Within DFT (r2SCAN), ZnAl4Sb4S [R3m] is found to have a hole eff. mass (directional harmonic avg.) of 0.233 m₀.
Within DFT (r2SCAN), Sn3Se2Te [P21/m] is found to have a volume per atom of 29.2 A^3/atom.
ordered Hf2.5Zr0.5C [C2/m] was studied in DFT (r2SCAN), where its average DOS within approximately ±0.4 eV of the Fermi level equals 0.741 states/eV per atom, its highest phonon frequency at q = 0 for the cell used in the calculation equals 592.8 1/cm and its energy relative to the composition-weighted average of Zr3C and Hf3C in their Immm forms equals 8.543 meV per atom.
Hf2SSeTe2 [Imm2] was studied in AM05, where its formation energy from the elements equals -0.91 eV atom⁻¹.
Within BLYP, Sr2Ag8ZnHg [P-6m2] is found to have a volume per atom of 24.2 A^3/atom.
GeO [Imm2] was studied in DFT (r2SCAN), where its calculated E_g equals 2.63 eV.
CuAu-I-type MnNi was studied in DFT (PBEsol) (remark: doubtful: it relaxed to a cell whose proportions differ from the given one's by over 8%), where its average DOS within approximately ±0.4 eV of the Fermi level equals 1.074 states/eV per atom, its highest phonon frequency at q = 0 for the cell used in the calculation equals 272.1 1/cm and its highest spin moment of any atom equals 2.708 Bohr magnetons.
Within DFT (r2SCAN), HgSe [R3m] (on the lattice of CdSe) (remark: without LO-TO splitting) is found to have a highest optical phonon frequency at Γ of 182 1/cm. When unstrained HgSe (F-43m) is measured, the highest zone-centre phonon is 133 cm⁻¹ (90 K, Raman scattering).
PdAg7 [Fm-3m] was studied in DFT (r2SCAN), where its softest optical mode frequency at q = 0 (negative if unstable) equals 72.73 1/cm.
Within revM11, PF5 [P63/mmc] is found to have a calculated E_g of 15.62 eV.
Within MACE-MPA-0 (machine-learned potential), Ir3Cu [R-3m] is found to have a shear modulus (VRH average) of 140.1 GPa, a Hill-averaged Young's modulus of 366.1 GPa, a single-crystal elastic constant C11 of 593.9 GPa, a single-crystal elastic constant C12 of 229.6 GPa, a single-crystal elastic constant C13 of 183.8 GPa and a single-crystal elastic constant C33 of 483.0 GPa.
MgCdSSe [Pmm2] (at 1.5 GPa) was studied in DFT (r2SCAN), where its calculated E_g equals 2.24 eV.
Within DFT (PBEsol), NaLaO2 [R3m] is found to have a softest optical mode frequency at q = 0 (negative if unstable) of 44.20 1/cm, an average high-frequency dielectric constant of 3.776, an isotropically averaged refractive index n(λ → ∞) of 1.943 and a birefringence Δn (n_e − n_o) of -0.274.
Within AM05, HfZr4TiN6 [P4mm] is found to have an average DOS within approximately ±0.4 eV of the Fermi level of 0.355 states/eV per atom.
Within rVV10, CN6O [Pnma] (at 4 GPa) is found to have a volume per atom of 11.0 A^3/atom. Measurements on CN6O (Pnma) at ambient pressure find a volume of 13.58 Å³/atom (150 K, diffraction).
CaAl2Te4 [Cccm] was studied in DFT (PBEsol), where its aggregate shear-wave velocity V_S equals 1.886 km s⁻¹ and its Debye temperature (elastic) equals 200.0 K.
Hf2Ti2O [P4/mmm] (+1% uniaxial strain along [110]) was studied in PBEsol+DMFT, where its largest long-lived d-shell local moment in the paramagnetic state equals 0.141 Bohr magnetons, its maximum instantaneous local moment of a d shell equals 1.601 Bohr magnetons and its mass enhancement factor equals 1.132.
YAgTe2 [P2/m] was studied in PET-OMat-S+D3(BJ) (machine-learned potential) (remark: without LO-TO splitting), where its highest optical phonon frequency at Γ equals 187 1/cm.
Within DFT (PBEsol), ordered AlP0.8As0.2 [I-4m2] is found to have an ε_s of 10.7.
Within rVV10, CuSiO3 [Pmma] (-3% uniaxial strain along [010]) (remark: not the ground state) is found to have a magnetic moment per atom of 0.20 μB per atom.
Within TPSS, Ta4Co3 [P6/mmm] is found to have a calculated E_g of 0.00 eV.
Pb2Zn5S5Te2 [R3m] (on the lattice of Cd2Zn5S5Te2) was studied in DFT (r2SCAN), where its softest optical mode frequency at q = 0 (negative if unstable) equals -44.73 1/cm.
GaAlN2 [R-3m] (at 3 GPa) was studied in mBEEF, where its volume per atom equals 8.6 A^3/atom.
MoPt [P4/nmm] was studied in hybrid DFT (HSE06), where its average DOS within approximately ±0.2 eV of the Fermi level equals 0.457 states/eV per atom and its mean carrier speed at the Fermi energy equals 7.098 10⁵ m/s.